1. Mn3Pb in Pm-3m: PET-OMat-S (machine-learned potential) (remark: not the ground state) lowest ω_opt(Γ) (< 0 if imaginary) 115.2 1/cm
2. RuCu4Ni4 in I4/mmm: SevenNet-l3i5 (machine-learned potential) E_form 0.09 eV/atom
3. layered perovskite K2SrTa2O7, uniaxial [110] strain of -3%: DFT-r2SCAN theoretical band gap E_g 2.60 eV [observed: K2SrTa2O7 (I4/mmm): optical gap 3.8 eV (roughly, at an unstated temperature, by diffuse reflectance, on a powder)]
4. Li4FeP2 in Immm: DFT-HSE06 (remark: doubtful: it includes the strain energy of another functional's geometry) E_form -0.35 eV/atom
5. SnGe8C7 in P3m1: MS1 electronic DOS in a window of about ±0.4 eV centered on the Fermi energy 0.198 states/eV per atom
6. HfZrVTe6 in Cm, spins alternating (110) planes: r²SCAN+D3(BJ) electronic DOS in a window of about ±0.4 eV centered on the Fermi energy 0.425 states/eV per atom, largest on-site spin moment 1.862 μ_B, degree of spin polarisation around E_F 2.29 %
7. RbCrSe2O8 in P-3: DFT-HSE06 mean atomic volume 15.8 Å³ per atom
8. Sc2Ge2O5 in P-3m1: r²SCAN+rVV10 effective mass of electrons 0.59 mₑ